First-principles data

Crystal; Space group; System; experiment; Functional; Remark; Result
ScAgP2S6; P-31c, no. 163; ultrathin sheet, 1 layer thick; -; PET-MAD-S 1.6+D3(BJ) (machine-learned potential); -; energy of formation -0.81 eV per atom
TaMoS3Se; P3m1, no. 156; -; -; r2SCAN+D3(BJ); doubtful; density of states within about 0.4 eV of the Fermi level 0.332 states/eV per atom
MgCd2ZnHg2O6; Cm; -; -; SevenNet-l3i5 (machine-learned potential); -; "transverse speed of sound in a polycrystal 1.723 km/s; elastic Debye temperature 231.0 K"
IrMoO5; Amm2; (010) surface, 9.9 Å film; -; r2SCAN; -; density of states within about 0.2 eV of the Fermi level 0.297 states/eV per atom
As; Cmce; sheet, 1 layer; -; PBE+D3; -; ionization potential 4.46 eV
potassium cadmium trichloride (KCdCl3); Pm-3m, no. 221; -; KCdCl3 (Pnma): refractive index = 1.708 (powder, at 589 nm, middle principal value, grain immersion in white light); PBEsol; -; "mean electronic relative permittivity 3.305; long-wavelength refractive index (mean over directions) 1.818; birefringence (extraordinary less ordinary index) 0.000"
Co3NiSi8; Pm-3m; neutral Co vacancy, 24-atom cell, from the pure elements; -; SCAN; doubtful: it includes the strain energy of another functional's geometry; defect formation energy 2.88 eV
4H-tin disulfide; -; ultrathin sheet, thickness of 5 layers; SnS2 (P-3m1): ionisation energy = 6.44 eV (single crystal, 300 K, slight surface contamination, possible band bending, XPS); revPBE+D3(BJ); doubtful; ionization potential 6.44 eV
ZrCuSiAs (100); P4/nmm, no. 129; film thickness 7.3 Å; -; PET-OMat-S (machine-learned potential); -; surface energy 1.54 J/m²
Cd2STe; P3m1, no. 156; Sb incorporated on the S sublattice (SbS), (0001) biaxial strain ε∥ = +3% (ordered-cell indexing), 16.7% Sb; -; PBEsol; -; "lattice constant a 4.477 Å; lattice constant c 7.057 Å; mean distance from the doped site to its 4 nearest neighbours 2.782 Å; change in volume per atom 1.387 %"
zinc-blende SiGe; F-43m; (110) surface, 3.9 Å film, hydrogen-capped; -; LDA; -; electron affinity 3.01 eV
TiTaSi2; P-6m2, no. 187; neutral Si vacancy defect (VSi), 36-atom cell, chemical potentials of the pure elements; -; PET-MAD-S 1.6 (machine-learned potential); -; defect formation energy 0.89 eV
titanium dioxide (TiO2); Imma, no. 74; N incorporated on the O sublattice (NO) (site 1 of 2), doped with 12.5% nitrogen and biaxially strained by +3% in the (100) plane; -; WC; -; "net spin moment of the cell 1 μB; largest spin moment on one atom 0.481 μB"
In2PAs (11-20); P3m1, no. 156; film thickness 8.4 Å; -; PBEsol; -; ionization potential 5.25 eV
diamond-cubic germanium (311); -; slab thickness 3.5 Å, H-passivated; -; PBEsol; -; electron affinity 3.00 eV
β-silicon nitride; -; -; formation enthalpy = -828 kJ/mol, or -1.226 eV/atom (powder, 298.15 K, fluorine combustion calorimetry); r2SCAN+D4; doubtful: it includes the strain energy of another functional's geometry; energy of formation -1.38 eV per atom